DFT results

Calculations on CdNiC$_{2}$O$_{6}$ (R$\bar{3}$, No. 148) (+2% biaxial strain in the (0001) plane, other dimensions held) with sX-LDA yield a calculated band gap of 5.03 eV.
Calculations on AgInI$_{4}$ (I$\bar{4}$, No. 82) (at 3 GPa) with HISS+SOC yield a calculated band gap of 2.66 eV.
Calculations on KPbIrH6 (P3m1) with DFT (LDA) yield a calculated band gap of 1.70 eV.
Calculations on LaIrCoO$_{6}$ (P312, No. 149) with hybrid DFT (HSE06) (remark: doubtful) yield a calculated band gap of 1.26 eV.
With hybrid DFT (HSE06), we obtain for AuLi$_{3}$ (Pm$\bar{3}$m, No. 221) a calculated band gap of 0.00 eV.
With DFT (r2SCAN), we obtain for Cs$_{2}$K$_{2}$BeAs$_{2}$ (R$\bar{3}$m, No. 166) a calculated band gap of 1.11 eV.
Calculations on CaYAgTe$_{3}$ (Cmcm, No. 63) with DFT (LDA) yield a calculated band gap of 0.67 eV.
Calculations on HfTiSnPtSe$_{8}$ (P2/m, No. 10) with BEEF-vdW (remark: doubtful: it relaxed to a cell whose proportions differ from the given one's by over 8%) yield a calculated band gap of 0.00 eV.
Calculations on ZnTlAlSe$_{3}$Te (P1, No. 1) (-0.5% biaxial strain in the (001) plane) with hybrid DFT (HSE06) yield a calculated band gap of 1.38 eV.
When unstrained MgO (Fm-3m) is measured, the band gap is 7.8 eV (direct). Calculations on MgO (magnesia) (P4$_{2}$/mnm, No. 136) (-1.5% uniaxial strain along [110]) with hybrid DFT (HSE06) yield a calculated band gap of 5.03 eV.
As measured, unstrained Cu2SiS3 (Cc) has a band gap of 2.56 eV (powder). With DFT (PBEsol), we obtain for Cu$_{2}$SiS$_{3}$ (Cmc2$_{1}$, No. 36) (+1.5% biaxial strain in the (010) plane) a calculated band gap of 1.12 eV.
With r2SCAN+D3(BJ)-ATM, we obtain for Fr$_{2}$PI$_{3}$Br$_{2}$ (Cm, No. 8) a calculated band gap of 2.17 eV.
With DFT (r2SCAN), we obtain for MgSn (Pm$\bar{3}$m, No. 221) (on the lattice of InSn) a calculated band gap of 0.00 eV.
When unstrained HgTe (F-43m) is measured, the band gap is 0 eV (a semimetal, at an unstated temperature). With TASK, we obtain for cinnabar mercuric telluride (+1% biaxial strain in the (11-20) plane) a calculated band gap of 1.50 eV.
With hybrid DFT (HSE06), we obtain for NbWSi$_{2}$C$_{4}$ (P3m1, No. 156) a calculated band gap of 0.00 eV.
Calculations on CaLi$_{4}$P$_{2}$ (R$\bar{3}$m, No. 166) with DFT (r2SCAN) yield a calculated band gap of 1.47 eV.